DFT results

Pd₂AlSn (space group P2₁/c, No. 14), -2.4% uniaxial strain along [001], other dimensions held by BLYP (remark: doubtful) → density of states within about 0.4 eV of the Fermi energy 0.277 states/eV per atom
ZrFeCoGa (space group F4̄3m, No. 216) by optPBE-vdW (remark: without LO-TO splitting) → highest phonon wavenumber at q = 0 (without LO–TO splitting) 235 cm-1
CaSnO3 (space group P4/mbm), on the lattice of CaZrO3 by N12-SX → calculated VBM–CBM gap 3.5 eV; vs measured: unstrained CaSnO3 (Pnma): optical gap = 4.44 eV (at an unstated temperature)
LuCuBi2 (space group P4/nmm) by r²SCAN → E_form -0.3 eV per atom
As₃Al₂N₃P₂ (space group Cm, No. 8) by PET-OMat-S (machine-learned potential) → volume per atom 17 A^3/atom
C4H12F4O2Se2Sn2 (space group P-1), -1.2% uniaxial strain along [100] by r2SCAN+D3(BJ)-ATM → electron band mass 1.52 mₑ
PtPd₃Ni₄ (space group I4/mmm, No. 139) by PBEsol+DMFT → largest persistent d-electron local moment in the paramagnet 0.490 Bohr magnetons, maximum instantaneous local moment of a d shell 1.060 Bohr magnetons, mass enhancement m*/m 2.138
Bi₃GaS₃Te₃ (space group Pm, No. 6), -1.2% biaxial strain in the (001) plane by HSE06 → calculated direct gap E_g,dir 1.148 eV, median of the energy distribution of optical transitions 3.449 eV
Mn₆CN₂ (space group P3̄1m, No. 162), at 10 GPa by optB88-vdW → net magnetization 1.1 μ_B/atom
Hf₂V₆SiGe₃ (space group C2, No. 5) by PBEsol → R(589 nm) 55.94 %, refractive index n (λ = 589 nm) 3.202, refractive index n (λ = 193 nm) 1.957, extinction coefficient k at 193 nm 2.444
Mg₃Y₂Lu₂Co₂ (space group P2/m, No. 10) by r²SCAN → unit-cell edge length a 7.421 Å, lattice parameter b 3.647 Å, lattice constant c 8.169 Å, density 5.737 g/cm^3, average nearest-neighbor distance 2.710 Å
Pt₅Zn₃ (space group R3̄m, No. 166) by MACE-MPA-0 (machine-learned potential) → lowest zone-center optical phonon frequency (negative if imaginary) 35.29 cm-1
Ti₂Pt₃Ni₃ (space group Pmmm, No. 47) by r²SCAN → E_form -0.7 eV per atom
MgCdHg₂Te₄ (space group I4̄2m, No. 121) by PET-MAD-S 1.6+D3(BJ) (machine-learned potential) → E_form -0.5 eV per atom
C₁₈H₁₄O₂S₂ (space group P1̄, No. 2), at 2 GPa by SCC-DFTB+LJ (tight binding) (remark: doubtful) → directionally averaged hole effective mass (harmonic mean) 3.343 mₑ
ScIn2BN4 (space group R3m) by HSE06 → calculated VBM–CBM gap 1.5 eV
PrRuSi (space group P4/nmm), on the lattice of PrNiSi by PBEsol → net magnetization 0.7 μ_B/atom
InNi₃Sn₃ (space group Cm, No. 8) by r²SCAN → volume per atom 18 A^3/atom
La₃GeS₂ (space group C2/m, No. 12), C2/m order by PET-OMAD-S (machine-learned potential) → polycrystalline shear wave velocity 1.931 km/s, Debye temperature from elastic wave velocities 217.1 K
Sr₂PtNiO₆ (space group R3̄, No. 148), -1.5% biaxial strain in the (11-20) plane, other dimensions held by HSE06 → calculated VBM–CBM gap 0.6 eV
Ti₃Sn (space group Pm3̄m, No. 221), -0.8% biaxial strain in the (001) plane by r2SCAN+SOC → volume per atom 18 A^3/atom
Cd₃Be₅S₄Se₄ (space group P3m1, No. 156), at 8 GPa by sX-LDA → calculated direct gap E_g,dir 1.169 eV
SrPbMgH₆ (space group P3m1, No. 156) by HSE06 → unit-cell edge length a 5.560 Å, lattice constant c 4.173 Å, density 4.833 g/cm^3, average nearest-neighbor distance 2.048 Å, minimum distance from Mg to its nearest neighbors 1.886 Å, longest center-to-vertex distance in the Mg coordination polyhedron 2.098 Å
Mn₆Fe₃Co₂Ni (space group Cm, No. 8), +1% biaxial strain in the (001) plane by HSE06 → density of states within about 0.4 eV of the Fermi energy 0.751 states/eV per atom, total energy per atom referenced to zero strain 3.592 meV per atom, ⟨σ_∥⟩ (tension positive) 5.598 GPa